DFT results

We ran HSE06 hybrid DFT on Sr3Cr2O8 (R-3m) and found that its spin magnetic moment of Cr is 0.75 μ_B. When rocksalt vanadium(II) oxide (Fm-3m) is calculated with MS2, the volume is 9.7 Å³/atom. Measurements on it find a volume of 8.57 Å³/atom (diffraction). When hcp Dy (P63/mmc) is calculated with r2SCAN+D3, the bulk modulus K is 43 GPa. Measurements on Dy (P63/mmc) find a bulk modulus of 38.4 GPa. When spinel LiTi2O4 (Fd-3m) is calculated with r2SCANh, the lattice constant a is 8.376 Å. Experiment gives LiTi2O4 (Fd-3m) a = 8.403 Å (normal spinel, powder x-ray diffraction). When La2ZrS5 (Pnma) is calculated with r2SCANh, the volume is 22.1 Å³/atom. As measured, it has a volume of 21.71 Å³/atom (100 K, diffraction). When YbAs (Fm-3m) is calculated with vdW-DF2, the volume is 26.8 Å³/atom. When YbAs (Fm-3m) is measured, the volume is 23.12 Å³/atom (diffraction). We ran AM05 on V2GeC (P63/mmc) and found that its bulk modulus K is 199 GPa. When it is measured, the bulk modulus is 165 GPa (MAX phase). We ran HSEsol on CsPbI2Br (Pnma) and found that its calculated band gap Eg is 2.25 eV. We ran r2SCANh on palladium thiophosphate (P-3m1) (geometry optimized at the r²SCAN+rVV10 level) and found that its calculated minimum direct energy gap is 2.56 eV. We ran PBE+D3 on scheelite calcium wolframate (remark: the highest of several in any direction) and found that its zone-centre longitudinal optic mode frequency is 878 1/cm. When thallium lead triiodide (Cmcm) is calculated with BEEF-vdW, the lattice constant a is 4.762 Å, the b is 15.704 Å and the c lattice constant is 12.207 Å. In the lab, it shows a = 4.622, b = 14.871, c = 11.814 Å (295 K, powder X-ray diffraction, on the paper's own axes). When ZnB12O14(OH)10 (P2_1/c) is calculated with HSEsol, the lattice constant a is 11.444 Å, the b is 8.542 Å, the c lattice constant is 8.616 Å and the β is 101.99 degrees. When thallium sesquioxide (Ia-3) is calculated with vdW-DF3-opt2, the volume is 15.2 Å³/atom. When it is measured, the volume is 14.62 Å³/atom (diffraction). When monoclinic tungsten(IV) oxide is calculated with HSEsol, the spin magnetic moment of W is 0.00 μ_B. When Sm2Ti2O5S2 (I4/mmm) is calculated with rVV10, the lattice constant a is 3.850 Å and the c lattice constant is 23.406 Å. Experimentally, Sm2Ti2O5S2 (I4/mmm) has a = 3.819, c = 22.964 Å (diffraction). We ran r2SCAN meta-GGA on copper monofluoride (F-43m) and found that its volume is 13.7 Å³/atom. We ran MS2 on cubic cobalt diselenide and found that its formation energy per atom is -0.39 eV atom⁻¹. In the lab, it shows a formation enthalpy of -105.5 kJ/mol (298.15 K, selected mean of calorimetric and electrochemical cell values). We ran G0W0@r2SCAN on omeiite (OsAs2) (Pnnm) (on the r2SCAN structure) and found that its calculated band gap Eg is 0.98 eV. When it is measured, the band gap is 0.9 eV (powder, 300 K, optical reflectance). We ran PBE+D3 on Cu2NiSn (Fm-3m) and found that its lattice constant a is 5.986 Å. When it is measured, a = 5.966 Å. We ran DFT (PBE) on common salt and found that its formation energy per atom is -1.84 eV atom⁻¹. Experiment gives it a formation enthalpy of -411.15 kJ/mol (halite, 298 K). We ran HSEsol on beryllium telluride (F-43m) and found that its shear modulus (isotropic average) is 44.2 GPa, its effective isotropic Young modulus Y is 107 GPa, its isotropic Poisson's ratio is 0.214, its elastic tensor component C11 is 106 GPa, its elastic tensor component C12 is 40.9 GPa and its elastic tensor component C13 is 40.9 GPa. When BeTe (F-43m) is measured, the C11 is 89 GPa (film, Raman frequencies of folded acoustic phonons). When dicesium chromate (Pnma) is calculated with BLYP, the volume is 23.9 Å³/atom. Experimentally, Cs2CrO4 (Pnma) has a volume of 20.71 Å³/atom (diffraction). When barium magnesium tetrafluoride (Cmc2_1) is calculated with r2SCANh, the calculated minimum direct energy gap is 9.08 eV. When it is measured, the optical gap is 9.5 eV (absorption onset from transmission and excitation spectra). When ilmenite-type sodium metabismuthate is calculated with AM05, the lattice constant a is 5.614 Å and the c lattice constant is 16.246 Å. In the lab, it shows a = 5.567, c = 15.989 Å (ilmenite, powder neutron diffraction). When cobalt(II) niobate (Pbcn) is calculated with HSE06 hybrid DFT, the formation energy per atom is -2.51 eV atom⁻¹. We ran HSEsol on Ta5Ge3 (I4/mcm) and found that its formation energy per atom is -0.54 eV atom⁻¹. When K2Au2SnS4 (P-1) is calculated with optB88-vdW, the formation energy per atom is -0.76 eV atom⁻¹. When D024 HfPd3 is calculated with r2SCAN meta-GGA, the volume is 15.8 Å³/atom. In the lab, HfPd3 (P63/mmc) shows a volume of 15.57 Å³/atom (diffraction). We ran r2SCAN0 on KPb2Cl5 (P21/c) (on the r2SCAN+rVV10 structure) (remark: it relaxed far from the starting structure) and found that its calculated band gap Eg is 5.59 eV. Measurements on it find a band gap of 4.79 eV (monoclinic). We ran optB86b-vdW on lithium orthothiogermanate (Pnma) and found that its formation energy per atom is -1.13 eV atom⁻¹. We ran r2SCAN meta-GGA on LiSn2As2 (R-3m) and found that its speed of sound for longitudinal waves is 3.21 km s⁻¹, its transverse elastic wave velocity is 1.55 km s⁻¹ and its Debye temperature is 162 K. When NaCl-type strontium monoselenide is calculated with DFT (PBE), the highest Γ phonon frequency (with NAC) is 193 1/cm and the zone-centre longitudinal optic mode frequency is 193 1/cm. Experiment gives it a zone-centre LO phonon of 201 cm⁻¹.